First-principles data

DFT-LDA predicts that Sc4CuO7 [C2/m] has a density of states within about 0.4 eV of the Fermi level of 0.068 states/eV per atom.
r2SCAN+SOC predicts that Au3 Zr1 [No. 59] (+3% biaxial strain in the (010) plane) has a calculated band gap of 0.00 eV.
DFT (PBEsol) gives CuGa2Te4 [P-42m] a density of states within about 0.2 eV of the Fermi level of 0.486 states/eV per atom.
r2SCAN+rVV10 predicts that Ga1 Ru4 Y4 [No. 12] has a volume of 21.1 Å³ per atom.
PBEsol+SOC gives VAu4 [C2/m] a density of states within about 0.4 eV of the Fermi level of 0.778 states/eV per atom, a largest spin moment on one atom of 2.006 μB and a largest orbital moment on one atom, in size of 0.076 μB. Experiment gives VAu4 (I4/m) an ordered moment of 1 μB (for V, pulsed-field magnetization).
r2SCAN+rVV10 gives In2Al6Sb5As3 [P3m1] (-1.5% biaxial strain in the (0001) plane) a volume of 27.5 Å³ per atom.
SCAN+rVV10 predicts that As1 H1 Mg1 Ra1 [No. 156] has a formation energy of -0.90 eV per atom.
MACE-MPA-0 (machine-learned potential) gives simple cubic Bi [Pm-3m] a shear modulus (Hill average) of 14.28 GPa, a Young's modulus (Hill average) of 38.41 GPa, an elastic constant C11 of 111.9 GPa, an elastic constant C12 of 5.91 GPa, an elastic constant C44 of 3.35 GPa and a Poisson's ratio (Hill average) of 0.345. Experimentally, Bi (R-3m) has a shear modulus of 12.2 GPa (polycrystal, cast block, average over directions, torsion), a Young's modulus of 31.7 GPa (in tension) and a Poisson's ratio of 0.33 (293 K, isotropic solid).
r2SCAN meta-GGA predicts that As1 In3 S3 [No. 8] (-2.25% biaxial strain in the (010) plane, other dimensions held) has an energy relative to the unstrained cell of 6.981 meV/atom and a mean in-plane stress, positive in tension of -1.779 GPa.
r2SCAN+rVV10 predicts that nickel pyrovanadate [No. 15] (remark: not the ground state) has a calculated band gap of 1.37 eV.
DFT (PBEsol) gives Be1 Mg3 Se1 Te3 [No. 38] a mean electron effective mass of 0.23 electron masses.
HSE06 hybrid DFT gives Cu4Ge2TeSSe4 [Cm] a volume of 22.1 Å³ per atom.
DFT-LDA predicts that Hf1 Pt1 S3 Te1 [No. 156] (+1.5% uniaxial strain along [0001]) (remark: doubtful: the gap is so narrow that the bands may be crossed or inverted) has a calculated smallest direct gap of 0.688 eV.
r2SCAN+D3(BJ) predicts that Cu1 F1 S1 [No. 12] (remark: doubtful) has a density of states within about 0.2 eV of the Fermi level of 0.439 states/eV per atom.
PET-OMat-S (machine-learned potential) gives Hg3 Mg1 Se2 Te2 [No. 160] an elastic constant C44 of 11.33 GPa, a Poisson's ratio (Hill average) of 0.337, a longitudinal speed of sound in a polycrystal of 2.879 km/s, a transverse speed of sound in a polycrystal of 1.428 km/s and an elastic Debye temperature of 148.9 K.
HSE06 hybrid DFT gives Cl1 Cu2 I5 Na4 [No. 12] a calculated band gap of 3.03 eV.
DFT-LDA gives a sheet of tin disulfide an ionization potential of 6.88 eV.
SevenNet-0 (machine-learned potential) gives Co4 Mo1 Ti5 [No. 123] an elastic constant C44 of 12.45 GPa, a Poisson's ratio (Hill average) of 0.444, a longitudinal speed of sound in a polycrystal of 5.392 km/s, a transverse speed of sound in a polycrystal of 1.708 km/s and an elastic Debye temperature of 241.8 K.
DFT (PBEsol) gives Lu6TaO12 [R-3] a density of states within about 0.4 eV of the Fermi level of 0.492 states/eV per atom.
DFT-LDA predicts that Li5 P1 Te1 [No. 123] has a hole mass (harmonic mean over directions) of 0.456 m_e.
PBEsol0 predicts that Ba2 F2 O3 Ti1 [No. 129] has a calculated smallest direct gap of 5.246 eV.
DFT (PBEsol) predicts that CoCuBi [F-43m] has a formation energy of 0.63 eV per atom.
rVV10 gives 1T-TiTe2 [P-3m1] (+0.5% uniaxial strain along [11-20]) a volume of 28.0 Å³ per atom. Experimentally, unstrained TiTe2 (P-3m1) has a volume of 26.76 Å³/atom (diffraction).
MACE-MPA-0 (machine-learned potential) predicts that Pb6SiS8 [F-43m] has a volume of 34.5 Å³ per atom.